ZrGeSi₄N₈ in Pm
functional: PBEsol
a: 7.859 Å
unit-cell parameter b: 3.010 Å
cell parameter along the c axis: 7.887 Å
density ρ: 3.909 g cm⁻³
average nearest-neighbour interatomic distance: 1.762 Å
conventional-cell β: 117.9 °

rock-salt TaN
functional: LAK
volume per atom: 11 A^3/atom
lab value: TaN (P6/mmm): volume = 11.31 Å³/atom (diffraction)

MnCoNi6 in P4/mmm
functional: LAK
DOS(EF): 0.759 states/eV per atom
near-EF spin polarization: -65.40 %
largest atomic spin magnetic moment: 3.651 μB

Ruddlesden–Popper Li₂SrTa₂O₇ in I4/mmm
functional: PBE
calculated E_gap: 2.2 eV
lab value: band gap = 3.9 eV (powder, diffuse reflectance)